formula & space group & case & experiment & functional & remark & calculated band gap [eV] \\
\hline
rhombohedral lanthanum aluminate & - & +0.75% [1-100]/[11-20] shear strain & unstrained LaAlO3 (perovskite, R-3c): band gap = 5.6 eV & PBEsol & doubtful: the cell may not be fully relaxed & 3.8 \\
Ge2MgSrZn2 & P-3m1 & - & - & HSE06 & - & 0.0 \\
silicon phosphide & P-3m1 & (0001) plane strained biaxially by +0.5% & unstrained SiP (Cmc21): band gap = 1.71 eV & HSE06+D3(BJ) & - & 1.0 \\
tetragonal barium peroxide & I4/mmm & - & - & r²SCAN & - & 2.7 \\
Bi2LaLi3 & P-3m1 & - & - & HSE06 & - & 0.3 \\
KRhS2 & P-3m1 & - & - & LDA & - & 0.9 \\
AgHgLiSiTe4 & I-4 & - & - & AM05 & - & 0.5 \\
iron chromium sulfide & C2/m & (001) plane strained biaxially by -0.8% & - & optB88-vdW & - & 0.0 \\
GeO4Ti & I41/a & at the lattice parameters of HfGeO4 & - & mBJ & - & 3.0 \\
CaCu2Zn2B & P4/mmm & - & - & HSE06 & - & 0.0 \\
CuLuO2 & R-3m & (10-10) plane strained biaxially by +1% & - & PBEsol & - & 2.3 \\
Al5As3Sb2 & Imm2 & (001) plane strained biaxially by +1% & - & HSE06 & - & 1.4 \\
Ba3La3O9Y & R3 & - & - & HISS+SOC & - & 5.0 \\
Mo4W5 & I4/mmm & - & - & r²SCAN & - & 0.0 \\
CoZn & Pm-3m & - & - & HSE06 & - & 0.0 \\
PtSBr2 & P21/m & +1% biaxial strain in the (100) plane & - & HISS & - & 2.5 \\
Ag2InS4Sc & I-4 & +1.2% [001]/[100] shear strain & - & r2SCAN+D3(BJ) & - & 2.0 \\
Ca2PdZn3 & R-3m & - & - & HSEsol+SOC & - & 0.0 \\
AuMg4 & I4/mmm & - & - & AM05 & - & 0.0 \\
AlMgO4Sc & Imma & - & - & PBEsol & - & 4.1 \\
LuN2Sc & C2/m & - & - & HISS & - & 1.4 \\
wurtzite indium phosphide & - & uniaxial strain ε = +1.5% along [1-100] & InP (P63mc): band gap = 1.42 eV (nanostructure, 300 K, photoluminescence) & PBEsol & - & 0.6 \\
Ga3N2P & Cmc21 & - & - & DSH & - & 3.1 \\
AgNa2O2Rb & Pnnm & - & - & LDA+U & - & 1.8 \\